Computed values

corundum-type gallium oxide (uniaxial strain ∥ [0001]: -1%) was studied in PBEsol, where its volume per atom equals 10 Å³ per atom. Experiment gives unstrained Ga2O3 (C2/m) a volume of 10.44 Å³/atom (273 K, diffraction).
CuFePCl in Pmm2 was studied in LDA, where its net magnetic moment μ equals 0.0 Bohr magnetons per atom.
TiFeCl₆ in R3 was studied in LDA, where its calculated band-gap energy equals 0.0 eV.
Within SevenNet-0 (machine-learned potential), Pt₃NiGe₂Si₂ in Pm (uniaxial strain ∥ [010]: +2.4%) is found to have a strain energy per atom of 0.798 meV/atom and a uniaxial stress (+ tensile, − compressive) of 0.727 GPa.